compound & space group & case & functional & remark & result & observed \\
\hline
ZrTa3Al2C2 & P3m1 & - & PET-OMAD-S (machine-learned potential) & - & c$_{44}$ 127.8 GPa; polycrystalline Poisson's ratio ν (Hill average) 0.227; longitudinal acoustic velocity (polycrystalline average) 5.581 km/s; v$_t$ (polycrystal) 3.318 km/s; Debye temperature (elastic) 446.2 K & - \\
cubic SrTiO$_3$ & Pm$\bar{3}$m & - & HSE06 & - & calculated smallest direct gap 3.695 eV & smallest direct gap = 3.85 eV (spectroscopic ellipsometry at room temperature) \\
tetragonal Cu$_3$SbTe$_4$ & I$\bar{4}$2m & - & r2SCAN & - & density 6.121 g/cm^3; average nearest-neighbor distance 2.596 Å; length of lattice vector a 6.077 Å; cell length c 12.09 Å; mean distance d$_{avg}$ of the 4 nearest atoms from the Te site 2.633 Å & - \\
orthorhombic MgSi$_2$O$_5$ & Cmcm & - & r2SCAN & - & hole eff. mass (directional harmonic avg.) 2.818 m₀ & - \\
CsRbLi4Sb2 & Pmm2 & - & mBJ & - & calculated E$_{gap}$ 1.79 eV & - \\
monoclinic ordered InP$_{0.5}$Sb$_{0.5}$ & C2/m & - & PBEsol & - & length of lattice vector a 6.831 Å; b 3.941 Å; cell length c 7.423 Å; density 6.673 g/cm^3; average nearest-neighbor distance 2.809 Å; avg. distance from P to its 6 NNs 2.731 Å & - \\
tetragonal Mg$_4$IrCu & I422 & at 2.5 GPa & r2SCAN & without LO-TO splitting & highest phonon wavenumber at q = 0 (without LO–TO splitting) 315 cm^-1 & - \\
cubic MgHfPd$_2$ & Fm$\bar{3}$m & - & LDA & - & enthalpy of formation -0.74 eV atom⁻¹ & - \\
Ti3MoSi2 & Fmm2 & - & HSE06 & without LO-TO splitting & highest phonon wavenumber at q = 0 (without LO–TO splitting) 471 cm^-1 & - \\
monoclinic Ge$_3$C & C2/m & - & PBEsol & without LO-TO splitting & highest phonon wavenumber at q = 0 (without LO–TO splitting) 649 cm^-1 & - \\
tetragonal NaMgPO$_4$ & I$\bar{4}$ & at 20 GPa & HSE06 & - & min. optical phonon freq. at Γ (imag. as negative) 139.2 cm^-1 & - \\
rhombohedral SrPbF$_4$ & R$\bar{3}$m & - & r2SCAN & without LO-TO splitting & highest phonon wavenumber at q = 0 (without LO–TO splitting) 311 cm^-1 & - \\
La4Ag3Zn & P4/mmm & at 4 GPa & HSE06 & without LO-TO splitting & highest phonon wavenumber at q = 0 (without LO–TO splitting) 134 cm^-1 & - \\
tetragonal ScPt$_2$Ni & P4/mmm & - & HSE06 & - & c$_{13}$ 135.4 GPa; c$_{33}$ 273.9 GPa; c$_{44}$ 97.71 GPa; maximum local spin moment 0.893 Bohr magnetons; polycrystalline Poisson's ratio ν (Hill average) 0.279; longitudinal acoustic velocity (polycrystalline average) 4.750 km/s & - \\
tetragonal InGa$_2$AlSb$_4$ & P$\bar{4}$2m & - & PET-MAD-S 1.6 (machine-learned potential) & - & polycrystalline shear modulus in the Voigt-Reuss-Hill approximation 24.67 GPa; E$_{VRH}$ 62.88 GPa; c$_{11}$ 68.08 GPa; c$_{12}$ 35.02 GPa; c$_{13}$ 35.51 GPa; c$_{33}$ 70.25 GPa & - \\
monoclinic Mg$_2$Zn$_2$SnWO$_8$ & C2/m & - & SevenNet-l3i5 (machine-learned potential) & without LO-TO splitting & highest phonon wavenumber at q = 0 (without LO–TO splitting) 598 cm^-1 & - \\
rhombohedral CaLuSeS & R3m & - & PET-MAD-S 1.6 (machine-learned potential) & without LO-TO splitting & highest phonon wavenumber at q = 0 (without LO–TO splitting) 268 cm^-1 & - \\
RbLiZrF6 & P312 & - & PBEsol & - & bulk modulus 24 GPa & - \\
trigonal HfSeS & P3m1 & 1 + 1 superlattice & r2SCAN+D3(BJ) & doubtful: two programs disagree under rev-vdW-DF2 & c-axis lattice thermal conductivity at 300 K 2.722 W/mK & - \\
orthorhombic Hg$_2$CdTe$_3$ & Imm2 & - & HSE06 & - & calculated smallest direct gap 0.411 eV & - \\
monoclinic ordered ZrTe$_{0.75}$Se$_{1.25}$ & Cm & - & LDA & doubtful: it includes the strain energy of another functional's geometry & enthalpy of mixing ΔH$_{mix}$ from the P$\bar{3}$m1 end members ZrTe$_2$ and ZrSe$_2$ 11.59 meV/atom & - \\
V2PtS4Se2 & C2/m & - & r2SCAN+D3(BJ) & - & calculated E$_{gap}$ 0.00 eV & - \\
Ag$_{2}$Br$_{6}$Th & No. 162 & - & r2SCAN+D3(BJ) & - & calculated smallest direct gap 3.397 eV & - \\
rhombohedral In$_6$AlP$_5$As$_2$ & R3m & - & HSE06 & - & electron effective mass m* 0.08 m₀ & - \\
monoclinic Sr$_2$K$_3$TlO$_4$ & Cm & - & HSE06+D3(BJ) & - & enthalpy of formation -1.80 eV atom⁻¹ & - \\
MnRuPdAl & F-43m & - & PBEsol & not the ground state & net magnetic moment μ 1.00 μ_B/atom & - \\
triclinic Al$_2$SeSBr$_2$ & P$\bar{1}$ & - & HSE06+D3 & - & calculated E$_{gap}$ 4.31 eV & - \\
hexagonal PtS$_2$ & P6$_3$mc & -0.8% biaxial strain in the (0001) plane & HSE06+D3(BJ) & - & calculated smallest direct gap 1.942 eV & - \\
rhombohedral AlSiP & R3m & +0.75% biaxial strain in the (11-20) plane & r2SCAN & - & length of lattice vector a 3.870 Å; cell length c 28.87 Å; density 2.302 g/cm^3; average nearest-neighbor distance 2.345 Å; distance from silicon to the closest atom in its first coordination shell 2.296 Å; distance from silicon to the furthest atom in its first coordination sphere 2.501 Å & - \\
trigonal HfWC & P31m & - & PET-OMAD-S (machine-learned potential) & - & min. optical phonon freq. at Γ (imag. as negative) 99.93 cm^-1 & - \\
monoclinic Mo$_3$TeS$_2$Se$_3$ & Cm & - & HISS+SOC & doubtful: it includes the strain energy of another functional's geometry & enthalpy of mixing ΔH$_{mix}$ from the Cm end members MoSSe and MoTeSe 1.58 meV/atom & - \\
CdGaPSe & R3m & - & PBEsol & - & enthalpy of formation -0.41 eV atom⁻¹ & - \\